{"compound": "Tl3Al", "space_group": "P-6m2", "system": "at 2 GPa", "method": "PW91", "avg. Fermi velocity vF [10⁵ m/s]": 9.040}
{"compound": "elemental tin", "space_group": "Pm-3m", "method": "PBEsol", "avg. Fermi velocity vF [10⁵ m/s]": 13.45, "isotropic shear modulus μ (Hill approximation) [GPa]": 13.63, "VRH-averaged elastic modulus E [GPa]": 37.74, "elastic stiffness coefficient c11 [GPa]": 127.7, "elastic stiffness coefficient c12 [GPa]": 17.66, "elastic stiffness coefficient c44 [GPa]": 2.37, "experimental value": "Sn (β (tetragonal), I41/amd): shear modulus = 20.6 GPa; Sn (β, I41/amd): Young's modulus = 50 GPa (298 K)"}
{"compound": "NaHg3", "space_group": "Pm-3m", "method": "AM05", "remark": "doubtful", "avg. Fermi velocity vF [10⁵ m/s]": 12.80}
{"compound": "PdAu", "space_group": "R-3m", "method": "PBE", "avg. Fermi velocity vF [10⁵ m/s]": 5.132}
{"compound": "hcp elemental cadmium", "system": "-4.5% biaxial strain in the (10-10) plane", "method": "revPBE+D3(BJ)", "remark": "doubtful", "avg. Fermi velocity vF [10⁵ m/s]": 13.08}
{"compound": "TaGe", "space_group": "P6_3/mmc", "method": "PBE", "remark": "doubtful", "avg. Fermi velocity vF [10⁵ m/s]": 3.664}
{"compound": "yttrium trialuminide", "space_group": "Fm-3m", "method": "WC", "remark": "doubtful", "avg. Fermi velocity vF [10⁵ m/s]": 7.336}
{"compound": "B2 IrAl", "space_group": "Pm-3m", "method": "PBEsol", "avg. Fermi velocity vF [10⁵ m/s]": 4.612}
{"compound": "MgCuOS", "space_group": "Pmmm", "method": "PBE", "avg. Fermi velocity vF [10⁵ m/s]": 4.812}
{"compound": "AuIn", "space_group": "P4/mmm", "method": "PW91", "remark": "doubtful", "avg. Fermi velocity vF [10⁵ m/s]": 10.41}
{"compound": "TaAl", "space_group": "P4/mmm", "system": "on the lattice of VAl", "method": "PBE", "remark": "doubtful", "avg. Fermi velocity vF [10⁵ m/s]": 5.868}
{"compound": "thallium gallium ditelluride", "space_group": "R-3m", "method": "SCAN", "remark": "doubtful", "avg. Fermi velocity vF [10⁵ m/s]": 6.745}
{"compound": "tin monophosphide", "space_group": "P6_3/mmc", "system": "started as wurtzite", "method": "r²SCAN", "avg. Fermi velocity vF [10⁵ m/s]": 6.768}
{"compound": "InAlNSb", "space_group": "R3m", "system": "+2% biaxial strain in the (0001) plane, other dimensions held", "method": "LDA", "remark": "doubtful", "avg. Fermi velocity vF [10⁵ m/s]": 3.943, "strain energy per atom [meV atom⁻¹]": 7.636}
{"compound": "TlHg3", "space_group": "Pm-3m", "system": "on the lattice of MgHg3", "method": "r2SCAN+rVV10", "remark": "doubtful", "avg. Fermi velocity vF [10⁵ m/s]": 13.98}
{"compound": "dhcp aluminium", "system": "started as P63/mmc", "method": "r²SCAN", "remark": "doubtful", "avg. Fermi velocity vF [10⁵ m/s]": 13.57}
{"compound": "AlBNSb", "space_group": "P3m1", "system": "on the lattice of AlBNAs", "method": "optB88-vdW", "remark": "doubtful", "avg. Fermi velocity vF [10⁵ m/s]": 8.618}
{"compound": "Hg2AsCl", "space_group": "R3m", "method": "PBEsol", "remark": "doubtful", "avg. Fermi velocity vF [10⁵ m/s]": 3.343}
{"compound": "CoAgCu", "space_group": "Imm2", "system": "at 1.5 GPa", "method": "LDA", "avg. Fermi velocity vF [10⁵ m/s]": 2.234, "spin polarisation in the vicinity of the Fermi level [%]": -77.51, "largest atomic spin magnetic moment [Bohr magnetons]": 1.632}
{"compound": "ordered In0.5Ga0.5As", "space_group": "R-3m", "system": "on the lattice of InGaSb2", "method": "vdW-DF-cx", "remark": "doubtful", "avg. Fermi velocity vF [10⁵ m/s]": 6.243}
{"compound": "L11 PtCu", "space_group": "R-3m", "method": "PBE", "avg. Fermi velocity vF [10⁵ m/s]": 7.351, "E − E(Cmmm) [meV atom⁻¹]": -69.89}
{"compound": "TaMg", "space_group": "Pm-3m", "method": "r²SCAN", "remark": "doubtful", "avg. Fermi velocity vF [10⁵ m/s]": 4.034}
{"compound": "TaNbAsP", "space_group": "Imm2", "system": "+1% uniaxial strain along [100]", "method": "PW91", "avg. Fermi velocity vF [10⁵ m/s]": 3.208}
{"compound": "NiAgCu2", "space_group": "P4mm", "method": "PBE", "avg. Fermi velocity vF [10⁵ m/s]": 4.669, "Drude plasma energy ħω_p averaged over directions [eV]": 5.675, "unscreened plasma energy in the basal plane [eV]": 5.637, "c-axis Drude plasma frequency [eV]": 5.752, "bulk resistivity × MFP, directional mean [10⁻¹⁶ Ω m²]": 9.059, "in-plane ρλ product [10⁻¹⁶ Ω m²]": 8.663}
{"compound": "hafnium(III) nitride", "space_group": "P6_3/mmc", "system": "-0.8% uniaxial strain along [0001]", "method": "r²SCAN", "remark": "doubtful", "avg. Fermi velocity vF [10⁵ m/s]": 7.059}
{"compound": "MnCoPtNi", "space_group": "Pmmm", "system": "+1.5% biaxial strain in the (001) plane", "method": "PBEsol", "avg. Fermi velocity vF [10⁵ m/s]": 2.564, "largest atomic spin magnetic moment [Bohr magnetons]": 2.992, "strain energy per atom [meV atom⁻¹]": 3.576}
{"compound": "L10 NiCu", "system": "-0.8% biaxial strain in the (001) plane", "method": "PBE", "avg. Fermi velocity vF [10⁵ m/s]": 3.023}
{"compound": "α′-Ag3In", "method": "rVV10", "avg. Fermi velocity vF [10⁵ m/s]": 11.69, "isotropic shear modulus μ (Hill approximation) [GPa]": 19.44, "VRH-averaged elastic modulus E [GPa]": 53.85, "elastic stiffness coefficient c11 [GPa]": 89.84, "elastic stiffness coefficient c12 [GPa]": 72.37, "elastic stiffness coefficient c44 [GPa]": 32.93, "experimental value": "Ag3In (alloy, P63/mmc): Young's modulus = 82.3 GPa (303 K, nanoindentation)"}
{"compound": "LaVZn2", "space_group": "P4/mmm", "system": "on the lattice of LaMnZn2", "method": "PBE", "avg. Fermi velocity vF [10⁵ m/s]": 2.450, "spin polarisation in the vicinity of the Fermi level [%]": 16.47, "largest atomic spin magnetic moment [Bohr magnetons]": 1.690}
{"compound": "Mo2CoNi", "space_group": "Pmmm", "method": "r2SCAN+rVV10", "remark": "doubtful", "avg. Fermi velocity vF [10⁵ m/s]": 3.333}
{"compound": "Nb2Mo", "space_group": "P-3m1", "method": "optB88-vdW", "remark": "doubtful", "avg. Fermi velocity vF [10⁵ m/s]": 6.208}
{"compound": "AuCuSnBi", "space_group": "P3m1", "method": "PBEsol", "remark": "doubtful", "avg. Fermi velocity vF [10⁵ m/s]": 8.127}